| Compound | Symmetry | Method | Remark | Result | lab value |
|---|---|---|---|---|---|
| Sr10PbBi4HfO24 | P-1 | DFT (r2SCAN) | - | formation energy per atom -2.34 eV per atom | - |
| BiZn6IO8F8 | P2/m | DFT (r2SCAN) | - | ε∞ (r2SCAN) 3.66 | - |
| NaTaTe2 | P6_3/mmc | r2SCAN+rVV10 | - | ρ 7.68 g/cm^3; atomisation energy per atom 4.25 eV per atom | - |
| half-Heusler MnPtSb | - | DFT (r2SCAN) | - | volume 20.0 A^3/atom | volume 19.81 Å³/atom (diffraction) |
| lithium nitride | P6_3/m | DFT (r2SCAN) | - | formation energy per atom -0.41 eV per atom | Li3N (P6/mmm): formation enthalpy -165 kJ/mol (298 K) |
| EuIn14SiTe8Se16 | P1 | r2SCAN+rVV10 | the magnetic order is undecided | largest atom-resolved magnetic moment 6.85 Bohr magnetons; saturation magnetization 0.06 T; energy gain of the FM state over the most stable alternative spin configuration 0.0 meV per magnetic atom | - |
| PbGd15O24 | P1 | DFT (r2SCAN) | - | incompressibility 139 GPa | - |
| ZrAs2O5 | P-1 | hybrid DFT (HSE06) | - | computed minimum direct band gap 4.71 eV; computed band gap with SOC 4.53 eV | - |